Computed values

r²SCAN predicts that ZrTiN2 [I41/amd] has a volume of 11 Å³ per atom.

r²SCAN gives Zr3Cu4Zn [P4/mmm] (no spin) an energy of formation of -0.1 eV per atom.

r²SCAN gives Li4Sr3Si2N6 [C2/m] (remark: without LO-TO splitting) a top optical phonon of 850 cm⁻¹.

r²SCAN predicts that Li2CaTiO4 [Pnma] has a net moment of 0.0 μB per atom.

r²SCAN gives PtCdSb [F-43m] a share of sunlight that a flat surface absorbs of 42 %, a plasmonic quality −ε1/ε2 at 633 nm of 0.00, a reflectance at 633 nm of 39 %, a transmittance of daylight through a film 10 nm thick of 35 % and a contrast of the reflectance between polarisations at 633 nm of 0 points.

r²SCAN predicts that Ag2HgAl2Se5 [C2] has a volume of 26 Å³ per atom.

r²SCAN gives YMg2In [P4/mmm] a resistivity at 300 K of a square wire 8 nm wide in r2SCAN of 28.2 μΩ cm.

r²SCAN gives PbBr2 [P321] an energy of formation of -1.0 eV per atom. Experimentally, PbBr2 (Pnma) has a formation enthalpy of -278.7 kJ/mol (standard enthalpy quoted from a thermochemical table).